VW2S3Se3, sheet by r2SCAN => net magnetic moment 0.1 μB per atom
PrTiO3 in R-3c, +2% biaxial strain in the (0001) plane, other dimensions held by PBE => net magnetic moment 0.5 μB per atom [measured: unstrained PrTiO3 (phase not stated): saturation moment per atom 0.1 μB (4.2 K, net moment of non-collinear magnetic structure, magnetization)]
L21 Ni2MnIn by r2SCAN => net magnetic moment 1.2 μB per atom [measured: saturation moment per atom 1.11 μB (L21, spontaneous magnetisation at 4.2 or 5 K)]
Fe3PtPdNi in Amm2, under uniaxial strain of +1.6% in the [100] direction by PBE => net magnetic moment 1.7 μB per atom
TiAl3O6 in R3, (0001) in-plane biaxial strain of +0.75% by LDA => net magnetic moment 0.1 μB per atom
FeCoMnNi in Pmmm, on the lattice of FeCoPtNi by PBEsol => net magnetic moment 1.9 μB per atom [measured: unstrained FeCoMnNi (fcc, Fm-3m): saturation moment per atom 0.19 μB (as-cast, not at 0 K)]
MnFePd6 in P4/mmm, (001) biaxial strain, ε∥ = +1.5%, ε⊥ = 0 by PBEsol => net magnetic moment 1.1 μB per atom
CoNiGeSi in Pmm2 by PBEsol => net magnetic moment 0.1 μB per atom
L10 PdFe in P4/mmm by r2SCAN => net magnetic moment 1.7 μB per atom [measured: PdFe (alloy, Fm-3m): saturation moment per atom 1.685 μB (magnetic induction)]
Ca2MnVO6 in P4/mmm by PBEsol => net magnetic moment 0.3 μB per atom
LiAgNi2O4 in P2/m by PBE => net magnetic moment 0.2 μB per atom
Sr4Cr6TeO16 in C2 by PBE+U => net magnetic moment 0.0 μB per atom
wurtzite NiO, cell parameters taken from ZnO by PBE => net magnetic moment 1.0 μB per atom
Pb2TiRuO6 in I4/m, under uniaxial strain of +1.6% in the [001] direction by r2SCAN => net magnetic moment 0.2 μB per atom
CrMnSe2 in P4/mmm by HSE06 => net magnetic moment 2.2 μB per atom
bcc Ni by LAK => net magnetic moment 0.6 μB per atom [measured: Ni (bcc, Im-3m): saturation moment per atom 0.52 μB (film, grown on GaAs(100), thickness up to 3.5 nm)]
Hf3Ti2Ga3 in P63/mcm, (0001) in-plane biaxial strain of +1.6% by BLYP => net magnetic moment 0.0 μB per atom
H2PbFe2As2O10 in C2/m, spins ferromagnetic by LDA => net magnetic moment 0.6 μB per atom
AuMn in Pm-3m, cell parameters taken from NiMn by PBEsol => net magnetic moment 1.6 μB per atom
Fe2Ni2N in P4/mmm, +1.2% biaxial strain in the (001) plane by PBEsol => net magnetic moment 1.3 μB per atom
Na2VTeO6 in R3 by PBE+U => net magnetic moment 0.0 μB per atom
MnFeP2 in Pmn21, applied [001]–[100] shear of +6.75% by PBEsol => net magnetic moment 0.2 μB per atom
La3FeAl2O9 in Cmmm, (001) in-plane biaxial strain of +3% by LDA => net magnetic moment 0.3 μB per atom
Er2CuAl3 in R-3m, under uniaxial strain of +1.6% in the [0001] direction by LDA => net magnetic moment 0.8 μB per atom